DFT results

Ni1 Ru2 (P-3m1, No. 164), +2.4% biaxial strain in the (0001) plane / GGA-PBEsol / resistivity times mean free path, ρλ (in the basal plane) 3.843 10⁻¹⁶ Ω m² / resistivity times mean free path, ρλ (along c) 6.577 10⁻¹⁶ Ω m² / energy relative to the unstrained cell 27.78 meV/atom / mean in-plane stress, positive in tension 14.03 GPa
Br5 Cl1 In1 Sr2 Tl1 (P1, No. 1) / r²SCAN / highest zone-centre vibration of the computed cell 209.1 cm⁻¹ / energy of mixing from Sr2TlInBr6 and Sr2TlInCl6 in the R3 structure 0.445 meV/atom
Au2TeSe (Cmc21) / PET-MAD-S 1.6 (machine-learned potential) / bulk modulus 32 GPa
Al6 Cu2 Pt1 Ru3 (I4mm, No. 107) / HISS / volume 13.1 Å³/atom
Fe2BiSbO8 (Immm), +2.4% uniaxial strain along [100] / SevenNet-0 (machine-learned potential) / lowest optical phonon at the zone centre (negative if imaginary) 68.23 cm⁻¹
Sc2GaN3 (P21/m) / M06-2X / computed band gap 4.74 eV
Cd3 Se3 Te1 Zn1 (Cm, No. 8), at 4.5 GPa / HSE06 / lowest optical phonon at the zone centre (negative if imaginary) 21.91 cm⁻¹
Ag2 K1 P1 S4 (I-42m, No. 121) / r²SCAN / volume 22.7 Å³/atom; vs experiment: volume = 22.56 Å³/atom (diffraction)